Calculated properties

Calculations on PbAg2C2O6 [P-3] with LDA yield a mean electron mass of 1.31 m_e.
With PET-OMAD-S (machine-learned potential), we obtain for SnGa2ZnN4 [No. 6] (remark: without LO-TO splitting) a top optical phonon of 677 cm-1.
Calculations on CuPd2Ta [No. 123] with LAK (remark: doubtful: it includes the strain energy of another functional's geometry) yield an energy of formation of -0.15 eV/atom.
Calculations on C7H5Br2NO2 [No. 2] (P = 1 GPa) with HSE06+D3(BJ) yield a volume of 11.4 Å³/atom. Experiment gives C7H5Br2NO2 (P-1) at ambient pressure a volume of 12.35 Å³/atom (293 K, diffraction).
With HSE06, we obtain for In3Fe2 [No. 164] a net moment of 1.02 μB/atom.
Calculations on SnFeNbLi [No. 216] with optB86b-vdW yield a calculated smallest direct gap of 1.260 eV.
Calculations on WUB4 [No. 65] with HSE06 (remark: doubtful) yield a net moment of 0.27 μB/atom.
Calculations on RuV7 [No. 229] with MACE-MPA-0 (machine-learned potential) yield a volume of 13.5 Å³/atom.
With PBEsol, we obtain for CoMo7 [No. 229] (remark: without LO-TO splitting) a top optical phonon of 278 cm-1.
Calculations on SnMnTl2Te4 [No. 121] (ε_biax = -1% in the (001) plane) with BLYP yield a net moment of 0.00 μB/atom.
Calculations on NiMgC2O6 [No. 148] with r2SCAN yield an elastic constant C44 of 64.92 GPa, a largest spin moment on one atom of 1.699 μB, a Poisson's ratio (Hill average) of 0.261, a longitudinal speed of sound in a polycrystal of 7.941 km/s, a transverse speed of sound in a polycrystal of 4.518 km/s and an elastic Debye temperature of 716.9 K.
With r2SCAN, we obtain for AlInCu2SSe3 [No. 1] a median energy of the optical transitions of 4.913 eV.
Calculations on corundum-type V2O3 [No. 167] (ε_biax = +0.5% in the (11-20) plane) with LDA yield a calculated band gap of 0.00 eV. In the lab, unstrained V2O3 (monoclinic, antiferromagnetic insulator, C2/c) shows a band gap of 0.75 eV (single crystal, optical conductivity).
With LDA, we obtain for cabriite (SnCuPd2) (P = 4 GPa) (remark: doubtful: it includes the strain energy of another functional's geometry) an enthalpy relative to the P4/mmm structure of 30.96 meV/atom.
Calculations on Ti6RuTeSe [P-62m] with MS-B86bl (remark: doubtful: it includes the strain energy of another functional's geometry) yield an energy of formation of -0.56 eV/atom.
Calculations on CH4 [I-43m] (at 1 GPa) with LDA yield a mean electron mass of 0.63 m_e.
With sX-LDA, we obtain for PtS [No. 84] (sheared by +0.75% between the [100] and [001] axes) a calculated band gap of 1.11 eV. Experimentally, unstrained PtS (P42/mmc) has a band gap of 0.64 eV (thermal gap).
With PBEsol, we obtain for Zn2NiO3 [P-3m1] a net moment of 0.33 μB/atom.
Calculations on BiIn4 [No. 164] with PBEsol+D3(BJ) yield an energy of formation of 0.02 eV/atom.
Calculations on Ti3MoIn2 [Cmmm] with SevenNet-l3i5 (machine-learned potential) (remark: doubtful: it relaxed to a cell whose proportions differ from the given one's by over 8%) yield a volume of 18.2 Å³/atom.
Calculations on Ni4PtRu2Mn [No. 123] with SevenNet-0 (machine-learned potential) yield a shear modulus (Hill average) of 69.98 GPa, a Young's modulus (Hill average) of 188.9 GPa, an elastic constant C11 of 296.0 GPa, an elastic constant C12 of 214.6 GPa, an elastic constant C13 of 176.6 GPa and an elastic constant C33 of 216.3 GPa.
With rVV10, we obtain for TaSe2 [R3m] (at 6 GPa) a density of states within about 0.2 eV of the Fermi level of 0.801 states/eV per atom, a mean Fermi velocity of 2.810 10⁵ m/s, a shear modulus (Hill average) of 42.30 GPa, a Young's modulus (Hill average) of 108.8 GPa, an elastic constant C11 of 183.2 GPa and an elastic constant C12 of 65.98 GPa.
With PBEsol, we obtain for Fe6CrGe6 [No. 191] a net moment of 0.94 μB/atom.
Calculations on CaSrRb2AsP [No. 6] (ε = +3% along [100], all other strain components zero) with HSE06 yield a mean distance to the nearest neighbour of 3.178 Å, a shortest distance from As to its first shell of neighbours of 3.064 Å and a longest distance from As to its first shell of neighbours of 3.534 Å.